First-principles data

Task: estimate the PET-OMat-S (machine-learned potential) result for Ru2MoMn3 (P4/mmm, tetragonal).
Answer: volume 14 Å³ per atom

Task: estimate the HSE06+D3(BJ) result for SnPtS2Te2 (P2/m) (-2.4% uniaxial strain along [100]).
Answer: volume 23 Å³ per atom

Task: estimate the SevenNet-l3i5+D3(BJ) (machine-learned potential) result for Sc2CF2 (R-3m, rhombohedral).
Answer: volume 13 Å³ per atom

Q: What does vdW-DF3-opt1 give for NbTaAsSb (Pmm2, orthorhombic)?
A: The volume is 19 Å³ per atom.

Task: estimate the DFT (LDA) result for Heusler MgNi2Sb.
Answer: volume 14 Å³ per atom
In the lab, it shows a volume of 13.84 Å³/atom (diffraction).

Q: What does PET-OMat-S (machine-learned potential) give for In2S2Se (Cc, monoclinic)?
A: The volume is 29 Å³ per atom.

Q: What does Tersoff (force field) give for lonsdaleite germanium (+1.5% [1-100] uniaxial strain)?
A: The volume is 23 Å³ per atom.
As measured, unstrained Ge (Fd-3m) has a volume of 22.63 Å³/atom (diffraction).

Task: estimate the rVV10 result for 1T-TaS2 (P-3m1).
Answer: volume 20 Å³ per atom
When TaS2 (Fmm2) is measured, the volume is 35.06 Å³/atom (diffraction).